Calculated properties

V3N2 (No. 167) by r²SCAN → magnetization M 0.00 Bohr magnetons per atom
xenotime yttrium phosphate, temperature: 300, grain: 20 by r²SCAN → lattice contribution to the thermal conductivity at 300 K, maximized over direction (Boltzmann equation, r2SCAN functional) 22.51 W m⁻¹ K⁻¹, lattice contribution to the thermal conductivity at 300 K (directional average, single isotope per element, r2SCAN + BTE) 17.31 W m⁻¹ K⁻¹, fractional four-phonon contribution to the inverse lifetime of heat-carrying phonons at 300 K from Boltzmann transport theory at the r2SCAN level 5.5 %, Λ50 at 300 K (phonon BTE, r2SCAN) 46.1 nm, r2SCAN phonon thermal conductivity in the a direction at 300 K from Boltzmann transport theory 14.67 W m⁻¹ K⁻¹, lattice thermal conductivity along the b axis at 300 K (BTE, r2SCAN) 14.67 W m⁻¹ K⁻¹; vs experiment: thermal conductivity 12.02 W/(m K) (polycrystal, 98% dense, 293 K, from thermal diffusivity and specific heat)
MgMnF4 (No. 65) by r²SCAN+U → G-modulus 39 GPa, elastic modulus (E) 103 GPa
In2Te3Se2 (No. 12) by G0W0@r²SCAN (with r²SCAN's spin-orbit coupling added) → computed G0W0+SOC direct band gap 1.48 eV, computed G₀W₀+SOC gap difference Eg(direct) − Eg(fundamental) 0.31 eV
LaCuO2 (No. 62) by r²SCAN → volume per atom 16.3 Å³ per atom; vs experiment: LaCuO2 (R-3m): volume 18.10 Å³/atom (diffraction)
LiCuSb (F-43m) by r²SCAN → volume per atom 18.1 Å³ per atom
Y4GaN3 (No. 194) by r²SCAN → incompressibility 123 GPa
Y2CF2 (No. 186) by r²SCAN → volume per atom 14.9 Å³ per atom
K3C4S (R-3m) by r²SCAN+rVV10 → volume per atom 23.8 Å³ per atom
ZnSnN2 (I-42d), temperature: 300 by Boltzmann equation in PET-MAD, on a structure that the potential relaxed and DFT didn't → mean phonon thermal conductivity κph at 300 K from the Peierls-Boltzmann equation with a learned interatomic potential 47.04 W m⁻¹ K⁻¹, lattice thermal conductivity along the most conductive direction at 300 K from the Boltzmann transport equation with a machine-learned potential 49.43 W m⁻¹ K⁻¹, LTC in the most thermally resistive direction at 300 K from the phonon Boltzmann equation with MLIP force constants 45.84 W m⁻¹ K⁻¹, lattice thermal conductivity anisotropy ratio κ_max/κ_min at 300 K (BTE, machine-learned potential) 1.08, MLIP-BTE average κ_lat at 300 K with no isotope scattering 54.36 W m⁻¹ K⁻¹, average phonon broadening relative to mode frequency at 300 K from the BTE with a machine-learning force field 0.42 %
LiMgTiTaIr4 (No. 123), temperature: 300 by Boltzmann equation in PET-MAD, on a structure that the potential relaxed and DFT didn't → off-diagonal share of the lattice thermal conductivity at 300 K in an MLIP-based BTE calculation 0.74 %, 4-phonon scattering normalised by total scattering for heat-transporting modes at 300 K (phonon Boltzmann equation, MLFF) 8.6 %, cutoff MFP giving half of the total lattice thermal conductivity at 300 K by the BTE with a machine-learned force field 51.5 nm, 300 K lattice thermal conductivity (LTC) along a from the Peierls–Boltzmann equation using a machine-learned potential 13.05 W m⁻¹ K⁻¹, b-axis lattice thermal conductivity at 300 K (machine-learned interatomic potential, phonon BTE) 13.05 W m⁻¹ K⁻¹, c-axis phonon thermal conductivity κph at T = 300 K (Boltzmann transport equation, MLFF) 12.06 W m⁻¹ K⁻¹
Zn3BeSe4 (I-42m) by r²SCAN → magnetization M 0.00 Bohr magnetons per atom
Na3TaNb2O6 (P63/mmc) by HSE → computed min. direct gap 2.24 eV
Hf4Pd3Se (No. 38) by r²SCAN → ΔHf -0.71 eV per atom
monazite-type neodymium vanadate, temperature: 300 by HSE → lattice thermal conductivity along the c axis at 300 K (BTE, HSE06) 2.24 W m⁻¹ K⁻¹
gallium phosphide (No. 136), temperature: 300, bands: hse06, doping: 19 by r²SCAN's bands fitted to HSE06's (without spin-orbit coupling) → Eg (HSE06) of the input bands (negative values indicate overlap) 1.86 eV